Simulation summary

We ran DFT-PBEsol on Rb2Pd3Se4 (Fddd) and found that its lattice parameter a is 6.346 Å, its lattice parameter b is 11.08 Å, its lattice constant c is 26.99 Å, its ρ_calc is 5.644 g/cm^3, its mean NN distance is 2.709 Å and its shortest interatomic distance is 2.451 Å. As measured, Rb2Pd3Se4 (Fddd) has a = 6.353, b = 11.076, c = 27.092 Å (powder X-ray diffraction, on the paper's own axes). We ran r2SCAN+D3(BJ) on neutral S on the Se site (site 2 of 2) in trigonal SnSSe (P3m1) (24-atom cell) and found that its computed largest Eg near the Fermi energy is 0.723 eV and its computed E_LUMO − E_HOMO is 0.723 eV. As measured, SnSSe (alloy, P-3m1) has a band gap of 1.59 eV (nanostructure, diffuse reflectance). When rhombohedral Hg2Zn3S4Se (R3m) is calculated with PBE+D3(BJ), the hole conductivity effective mass (directional harmonic mean) is 0.232 m₀. When Cs2Ag4Cl4IBr (Pm) is calculated with HSE06@PBE, the computed E_gap is 3.38 eV. When orthorhombic PdSi (Pmmn) is calculated with PET-OMAD-S (machine-learned potential), the E_f is -0.58 eV atom⁻¹. In the lab, PdSi (Pnma) shows a formation enthalpy of -0.28 eV/atom. When the (001) surface of NbW2 (I4/mmm) (19.4 Å film) is calculated with DFT-PBE, the average DOS within approximately ±0.2 eV of the Fermi level is 1.034 states/eV per atom. We ran DFT (r2SCAN) on SnWTe4 (P-6m2) and found that its average DOS within approximately ±0.4 eV of the Fermi level is 0.369 states/eV per atom. We ran rev-vdW-DF2 on a two-dimensional (2D) nanosheet of orthorhombic ordered W0.5Mo0.5Te2 (Pmma) (3 layers) and found that its cleavage energy Ecl is 0.38 J/m².